Simulation summary

compound & symmetry & system & expt. & theory & remark & result \\
\hline
V$_3$Pd$_2$ & #139 & - & - & PBEsol & - & N(E) within ~0.4 eV of E$_F$ 0.884 states/eV per atom \\
Pt$_2$Ag$_3$Au$_3$ & #69 & - & - & HSE06 & - & N(E) within ~0.4 eV of E$_F$ 0.258 states/eV per atom; isotropic shear modulus μ (Hill approximation) 41.42 GPa; isotropic Young's modulus in the Voigt–Reuss–Hill (VRH) scheme 113.6 GPa; ω$_{max}$(Γ) of the simulation cell 176.7 1/cm; ν$_{VRH}$ 0.372; longitudinal wave velocity of the polycrystalline aggregate 3.552 km s⁻¹ \\
VPd2Cu & I4/mmm & - & - & r²SCAN & - & N(E) within ~0.4 eV of E$_F$ 0.671 states/eV per atom; maximum site-projected spin moment 1.872 μ_B \\
Nb$_3$VNi$_4$ & #107 & - & - & HSE06 & - & N(E) within ~0.4 eV of E$_F$ 0.529 states/eV per atom; ω$_{max}$(Γ) of the simulation cell 277.3 1/cm; alloy formation enthalpy from the P4/nmm parent compounds NbNi and VNi 26.87 meV per atom \\
Y$_6$Zn$_4$AlGa & #12 & - & - & BEEF-vdW & - & N(E) within ~0.4 eV of E$_F$ 0.801 states/eV per atom \\
ordered Cu$_5$Sn$_{0.5}$Ge$_{0.5}$ & #12 & - & - & r2SCAN+D3(BJ)-ATM & - & N(E) within ~0.4 eV of E$_F$ 0.274 states/eV per atom \\
Ta3V3Se4 & Amm2 & - & - & vdW-DF-C09 & - & N(E) within ~0.4 eV of E$_F$ 0.813 states/eV per atom \\
Cu2CdSnSTe3 & Cm & - & - & PBEsol & - & N(E) within ~0.4 eV of E$_F$ 0.134 states/eV per atom; ω$_{max}$(Γ) of the simulation cell 287.2 1/cm \\
IrPt$_4$ & #87 & - & - & revTPSS & - & N(E) within ~0.4 eV of E$_F$ 1.398 states/eV per atom \\
Pd3Pt5 & Amm2 & - & - & HSE06 & - & N(E) within ~0.4 eV of E$_F$ 1.091 states/eV per atom; ω$_{max}$(Γ) of the simulation cell 228.6 1/cm \\
ordered Sn$_{0.25}$Si$_{0.75}$Pb & #38 & - & - & r²SCAN & - & N(E) within ~0.4 eV of E$_F$ 0.367 states/eV per atom; ω$_{max}$(Γ) of the simulation cell 434.9 1/cm \\
VAu4 & C2/m & - & VAu4 (I4/m): ordered moment = 1 μB (for V, pulsed-field magnetization) & r²SCAN & - & N(E) within ~0.4 eV of E$_F$ 0.445 states/eV per atom; maximum site-projected spin moment 2.446 μ_B \\
Hf$_3$STe$_4$Se & #1 & - & - & r2SCAN+D3(BJ)+SOC & - & N(E) within ~0.4 eV of E$_F$ 0.151 states/eV per atom \\
HgO2 & Pa-3 & at 15 GPa & - & WC & - & N(E) within ~0.4 eV of E$_F$ 0.241 states/eV per atom \\
Ca2Rh2Ag & C2/m & - & - & r2SCAN+SOC & - & N(E) within ~0.4 eV of E$_F$ 0.652 states/eV per atom \\
BaSr$_3$Ni$_4$Si$_4$ & #107 & at 1 GPa & - & PBEsol & - & N(E) within ~0.4 eV of E$_F$ 0.688 states/eV per atom \\
CrIr3 & P2/m & - & - & PBEsol+SOC & not the ground state & N(E) within ~0.4 eV of E$_F$ 1.045 states/eV per atom; maximum site-projected spin moment 1.267 μ_B; highest atom-resolved orbital moment m$_L$ in absolute value 0.062 μ_B \\
Zr$_4$Ti$_4$SiGe$_3$ & #107 & - & - & MS1 & - & N(E) within ~0.4 eV of E$_F$ 0.794 states/eV per atom \\
Mg$_8$Cu$_2$AlZn & #89 & uniaxial [001] strain of +1%, laterally clamped & - & r2SCAN+D3(BJ) & - & N(E) within ~0.4 eV of E$_F$ 0.335 states/eV per atom \\
ZnAg$_3$Zr$_4$Bi$_4$ & #107 & at the lattice parameters of Mg$_3$ZnZr$_4$Bi$_4$ & - & HSE06 & - & N(E) within ~0.4 eV of E$_F$ 0.659 states/eV per atom \\
Al$_6$MoWCo$_4$ & #139 & at the lattice parameters of Ti$_6$MoWCo$_4$ & - & r²SCAN & - & N(E) within ~0.4 eV of E$_F$ 0.551 states/eV per atom; spin polarisation of the electronic states near the Fermi level -2.36 %; maximum site-projected spin moment 0.815 μ_B \\
PdNiP & #189 & - & - & PBEsol & - & N(E) within ~0.4 eV of E$_F$ 0.539 states/eV per atom \\
Ti$_2$ZnAl$_3$ & #194 & - & - & r²SCAN & - & N(E) within ~0.4 eV of E$_F$ 0.606 states/eV per atom \\
Ba$_3$InN & #221 & - & - & r²SCAN & - & N(E) within ~0.4 eV of E$_F$ 1.233 states/eV per atom; ω$_{max}$(Γ) of the simulation cell 284.6 1/cm \\